Na2Te [Fm-3m] by HSEsol => energy of formation -1.0 eV per atom [expt.: formation enthalpy -84 kcal/mol (298 K)]
bismuthinite (Bi2S3) [Pnma] by r²SCAN+rVV10 => energy of formation -0.5 eV per atom [expt.: formation enthalpy -143.1 kJ/mol (bismuthinite)]
cubic Cs2F6KMn by HSEsol => energy of formation -2.9 eV per atom
double perovskite Ba2NiO6W by DFT (PBEsol) => energy of formation -2.4 eV per atom
cubic Laves phase Ir2La by HSEsol => energy of formation -0.8 eV per atom
wurtzite ZnS [P63mc] by vdW-DF2 => energy of formation -0.9 eV per atom [expt.: ZnS (phase not stated): formation enthalpy -48.5 kcal/mol (298 K)]
rock-salt MgS [Fm-3m] by revPBE+D3 => energy of formation -1.6 eV per atom [expt.: formation enthalpy -346 kJ/mol (298.15 K)]
orthorhombic ZnSiN2 [Pna21] by BEEF-vdW => energy of formation -0.7 eV per atom
Bi3ClO4 [C2/c] by r²SCANh => energy of formation -1.3 eV per atom
CsO8Te3Y [R-3] by vdW-DF3-opt2 => energy of formation -1.8 eV per atom
K2S [Fm-3m] by B3LYP => energy of formation -1.3 eV per atom [expt.: formation enthalpy -380.6 kJ/mol (powder, 298.15 K, National Bureau of Standards selected value from evaluated thermochemical measurements)]
B1 NZr by BLYP => energy of formation -1.7 eV per atom [expt.: formation enthalpy -365.5 kJ/mol (298 K)]
chalcopyrite As2CdGe by revPBE+D3 => energy of formation 0.0 eV per atom [expt.: formation enthalpy -64.8 kJ/mol]
CuMg2 [Fddd] by AM05 => energy of formation -0.1 eV per atom [expt.: formation enthalpy -29.41 kJ/mol (calorimetry)]
cubic Laves phase Al2La [Fd-3m] by SCAN => energy of formation -0.5 eV per atom [expt.: formation enthalpy -36 kcal/mol, or -0.52 eV/atom (298 K)]
Hf5Sn3 [P63/mcm] by vdW-DF3-opt2 => energy of formation -0.4 eV per atom
TaPt3 [P21/m] by HSE06 hybrid DFT => energy of formation -0.9 eV per atom
beta-NbPt3 by vdW-DF2 => energy of formation -0.6 eV per atom
RbSb [P212121] by DFT (PBEsol) => energy of formation -0.4 eV per atom [expt.: formation enthalpy -100 kJ/mol (298.15 K, National Bureau of Standards selected value)]
double perovskite La2MgO6Ti by r2SCAN meta-GGA => energy of formation -3.5 eV per atom
Cs2HgS8Sn3 [P212121] by LAK => energy of formation -0.7 eV per atom
BBr3O7Pb7 [C2/c] by r2SCAN meta-GGA => energy of formation -1.5 eV per atom
B6Ca [Pm-3m] by DFT (PBEsol) => energy of formation -0.4 eV per atom [expt.: formation enthalpy -28.6 kcal/mol (298 K)]
cementite (Fe3C) [Pnma] by BEEF-vdW, with its ensemble's spread => energy of formation 0.1 eV per atom [expt.: formation enthalpy 24 kJ/mol (orthorhombic)]